Crystal & Symmetry & System & Method & Remark & Result & observed \\
\hline
copper magnesium oxide Cu$_{14}$MgO$_{16}$ & P1 & (001) surface & r²SCAN+U+rVV10 & - & specific surface energy 0.40 J m⁻² & - \\
KTaN2 & R-3m & - & RPA on RPBE's orbitals, for r²SCAN+rVV10's lowest face & - & surface energy γ (RPA) 0.70 J m⁻² & - \\
Ni3Se4S2 & Pnnm & - & r²SCAN & - & V/N 17.7 Å³/atom & - \\
intermetallic Zr$_6$AgAu$_2$ & Fmmm & - & r²SCAN & - & density ρ 9.14 g/cm^3; E$_{hull}$ (compound itself excluded from the hull) 7 meV per atom; cohesion energy 5.21 eV atom⁻¹; total DOS at the Fermi energy 0.44 per eV per atom & - \\
bismuth telluride Bi$_{16}$Te$_{23}$ & P$\bar{3}$m1 & - & r²SCAN+rVV10 & - & elongation of the crystal's equilibrium form 1; particle flatness (Wulff model) 2.54; dominant facet family's share of the equilibrium crystal shape (ECS) area 50 %; average surface energy of the equilibrium crystal shape 0.28 J m⁻²; E$_{form}$ (5 nm NP) -0.143 eV atom⁻¹; Wulff crystal sphericity 0.78 & - \\
Nb22Se5S6 & C2/m & - & r²SCAN & - & formation energy -0.68 eV atom⁻¹ & - \\
Ir5Pt6Cu4 & P3m1 & - & r²SCAN & - & V/N 14.0 Å³/atom & - \\
YAsTe & Pnma & - & r²SCAN+rVV10 & - & magnetic moment 0.00 μB/atom & - \\
Ni3Rh2Pt4Ag2 & R-3m & - & r²SCAN & the magnetic order is undecided & max. atomic moment 1.10 μB; magnetic polarization J 0.09 T; absolute value of the spin polarization at E$_F$ 4 %; ferromagnetic stabilization energy relative to the lowest competing magnetic order -14 meV per magnetic atom & - \\
IrSiAsP & P2$_1$ & - & r²SCAN & - & formation energy -0.55 eV atom⁻¹ & - \\
tsumoite (BiTe) & - & - & PBEsol & - & bulk modulus B 38 GPa & - \\
Al$_2$(CO$_3$)$_3$ & P6$_3$/m & - & HSE06 & - & calculated minimum vertical gap between the valence and conduction bands 7.30 eV & - \\
Ta2VO3(AsO4)3 & P-1 & (001) surface & HSE06, as a correction to r²SCAN+rVV10 & - & IP_HSE06 10.49 eV & - \\
hafnium telluride Hf$_2$Te & C2/m & - & r²SCAN & - & V/N 26.6 Å³/atom & - \\
Pd$_2$Se$_4$U & I4$_1$/a, #88 & neutral selenium vacancy defect, Se-rich & r²SCAN & - & ΔE$_f$ 2.47 eV & - \\
manganese titanium nitride Mn$_2$TiN$_3$ & P$\bar{3}$m1 & - & r²SCAN & - & modulus of rigidity 113 GPa; elastic modulus 284 GPa & - \\
Be$_3$B$_{13}$N$_{15}$ & R3m & - & DD-RSH-CAM & - & calculated E$_{gap}$ 3.62 eV & - \\
RbKHfO2(O2) & Pca21 & - & r²SCAN & - & V/N 17.1 Å³/atom & - \\
nickel titanium oxide NiTi$_4$O$_{10}$ & I4$_1$/a & - & r²SCAN & - & formation energy -2.76 eV atom⁻¹ & - \\
Y4AlO6(AsO4) & Cc & - & r²SCAN & - & bulk modulus B 83 GPa & - \\
rhombohedral AlAgSr$_{2}$As$_{2}$Se & R3m & - & HSE06 & - & calculated E$_{gap}$ 0.00 eV & - \\
Rb$_8$OsMo$_7$Sb$_8$O$_{48}$ & Cm & - & HSEsol & - & formation energy -1.78 eV atom⁻¹ & - \\
Zr$_3$Ti$_3$BSb$_2$ & P$\bar{6}$2m & - & r²SCAN & - & V/N 18.6 Å³/atom & - \\
scandium rhodium sulfide Sc$_3$RhS$_6$ & C2/c & - & r²SCAN+rVV10 & - & formation energy -1.78 eV atom⁻¹ & - \\
NaMn$_{11}$Ge$_{11}$O$_{33}$(CO$_3$) & P1 & - & HSE06 & - & formation energy -1.80 eV atom⁻¹ & - \\
CsAlGeO$_4$(100) slab & Pma2 & - & r²SCAN & may be polar & specific surface energy 1.32 J m⁻² & - \\
W$_{18}$CS$_{35}$ & P3m1 & - & an optimally tuned hybrid (PBE-based) & - & short-range HFX fraction α$_{SR}$ (tuned) 7.1 %; Wannier spread Ω of the orbital used for tuning 4.42 Å² & - \\
NaRhIrP & Cmcm & - & PBEsol & - & calculated E$_{gap}$ 0.00 eV & - \\
lanthanum selenide La$_2$Se$_3$ & Pnma & - & HSE06 & - & magnetic moment 0.00 μB/atom & - \\
barium manganese phosphide BaMn$_2$P$_2$ & I4/mmm & - & r²SCAN & without LO-TO splitting & highest Γ-point phonon frequency 310 cm-1 & - \\
BaLaGaHfO$_6$(01$\bar{1}$5) slab & R3 & - & r²SCAN & - & specific surface energy 1.09 J m⁻² & - \\
ZrGeTe & P4/nmm & - & r²SCAN+rVV10 & - & V/N 22.8 Å³/atom & volume 21.42 Å³/atom (diffraction) \\